[LAK] Mo3Cr2 in P4/mmm, +2.4% uniaxial strain along [001]: density of electronic states g(E) within roughly 0.2 eV on either side of the Fermi level = 0.522 states/eV per atom
[DFT-PBEsol] Nb3CAs in Cmcm, fixed V3CAs cell: bulk modulus = 506 GPa
[PBEsol+DMFT] Zr2NiAs2 in P63/mmc: maximum long-time d-shell magnetic moment in the paramagnetic phase = 0.014 μ_B, largest instantaneous d-electron local moment = 0.953 μ_B, quasiparticle mass enhancement 1/Z = 1.028
[rMS-RPBEl] Si in C2/m, +2.4% biaxial strain in the (010) plane (remark: doubtful: the k-points may have missed a band edge, or a crossing of bands): me* = 0.32 m0; vs lab value: unstrained Si (Fd-3m): electron mass 0.26 mₑ (a conductivity mass)
[SCAN] PbSiO3 in Pmmn, fixed PbCO3 cell: me* = 0.94 m0
[PET-OMat-S (machine-learned potential)] MnP-type RuP, P = 12 GPa: average volume per atom = 13 Å³ per atom
[DFT (LDA)] GaBNSb in Cmm2: theoretical band gap Eg = 0.0 eV
[DFT-r2SCAN] Cd3SnS3Te in Amm2: average volume per atom = 24 Å³ per atom
[DFT-HSE06] W3Ir2Ni in P4/mmm: theoretical band gap Eg = 0.0 eV
[TM] SrRu2Pb2 in I4/mmm: density of electronic states g(E) within roughly 0.2 eV on either side of the Fermi level = 0.767 states/eV per atom
[DFT-PBEsol] Ba3Sr3Zn2CdGa3 in Imm2: average volume per atom = 30 Å³ per atom
[PBEsol+D3(BJ)] Cu2HPS4 in P1 (remark: doubtful: it includes the strain energy of another functional's geometry): ΔEf = -0.3 eV atom⁻¹